First-principles data

Within r2SCAN+D3(BJ), Nb3Te2 [No. 139] (under biaxial strain of +2% in the (001) plane, other dimensions fixed) is found to have an average nearest-neighbor distance of 2.907 Å, a shortest Te–neighbor distance in the first coordination shell of 2.899 Å and a distance from tellurium to the furthest atom in its first coordination sphere of 2.950 Å.
Within r2SCAN, Ge5SiC2 [R3m] is found to have an a-axis lattice constant of 3.605 Å, a cell length c of 35.82 Å, a mass density of 5.131 g/cm³ and an average nearest-neighbor distance of 2.124 Å.
Within GLLB-SC, tetragonal strontium hafnate [No. 140] (under biaxial strain of +1.5% in the (100) plane) is found to have a theoretical direct band gap of 7.053 eV. Experimentally, SrHfO3 (Pnma) has a band gap of 6.1 eV (film, spectroscopic ellipsometry).
Within r2SCAN, In3AlP2 [No. 72] (at the lattice parameters of Na3AlP2) (remark: without LO-TO splitting) is found to have a highest optical phonon frequency at Γ of 417 1/cm.
Within AM05, SrMgAgZn [No. 160] is found to have an electronic DOS in a window of about ±0.2 eV centered on the Fermi energy of 0.551 states/eV per atom and a ⟨vF⟩ of 6.402 10⁵ m/s.
Within r2SCAN, Ti6ZnSi [No. 187] is found to have a mass density of 5.025 g/cm³, an average nearest-neighbor distance of 2.748 Å, an a-axis lattice constant of 5.638 Å, a cell length c of 4.569 Å and an avg. NN distance at the Zn site (12 neighbors) of 2.804 Å.
Within BEEF-vdW, Cs4Cu3Ag [No. 25] (under biaxial strain of +2% in the (001) plane) is found to have a lowest zone-center optical phonon frequency (negative if imaginary) of 19.51 1/cm.
Within r2SCAN+SOC, InAu2Sb [Pm] (+1.5% uniaxial strain along [010], other dimensions held) is found to have an electronic DOS in a window of about ±0.2 eV centered on the Fermi energy of 0.390 states/eV per atom, a ⟨vF⟩ of 9.030 10⁵ m/s, an E_strained − E_unstrained of 1.625 meV per atom and a stress along the uniaxial loading direction (positive for tension) of 1.465 GPa.